{"formula": "CoNbF6", "sg": "P-1", "xc": "r²SCAN+U", "volume [A^3/atom]": 13.8}
{"formula": "vanadium(III) oxyfluoride", "sg": "Pca21", "xc": "DFT (r2SCAN)", "volume [A^3/atom]": 10.7}
{"formula": "BaCaSe2", "sg": "R-3m", "xc": "r²SCAN+rVV10", "volume [A^3/atom]": 30.7}
{"formula": "ZrCo2Be2", "sg": "C2/m", "xc": "DFT (r2SCAN)", "volume [A^3/atom]": 12.0}
{"formula": "PaUW2B6", "sg": "P-6m2", "xc": "DFT-PBE", "volume [A^3/atom]": 12.0}
{"formula": "BaGaSiH", "sg": "P3m1", "xc": "DFT-PBE", "volume [A^3/atom]": 21.0, "expt.": "volume 21.11 Å³/atom (diffraction)"}
{"formula": "CrMn", "sg": "P4/mmm", "xc": "DFT (r2SCAN)", "volume [A^3/atom]": 14.1}
{"formula": "chromium borate", "sg": "C2/m", "xc": "DFT-PBE", "volume [A^3/atom]": 8.8, "expt.": "CrBO3 (R-3c): volume 8.59 Å³/atom (diffraction)"}
{"formula": "potassium tetrafluoropalladate(II)", "sg": "C2/m", "xc": "r²SCANh", "volume [A^3/atom]": 17.1}
{"formula": "Cu2ZnCl4", "sg": "I-4", "xc": "r²SCAN+rVV10", "volume [A^3/atom]": 20.7}
{"formula": "potassium trifluoroargentate(II)", "sg": "Pnma", "xc": "hybrid DFT (HSE06)", "volume [A^3/atom]": 16.6, "expt.": "volume 16.09 Å³/atom (293 K, diffraction)"}
{"formula": "Ba2NiOsO6", "sg": "P63mc", "xc": "DFT (r2SCAN)", "volume [A^3/atom]": 13.6, "expt.": "Ba2NiOsO6 (P-3m1): volume 13.36 Å³/atom (diffraction)"}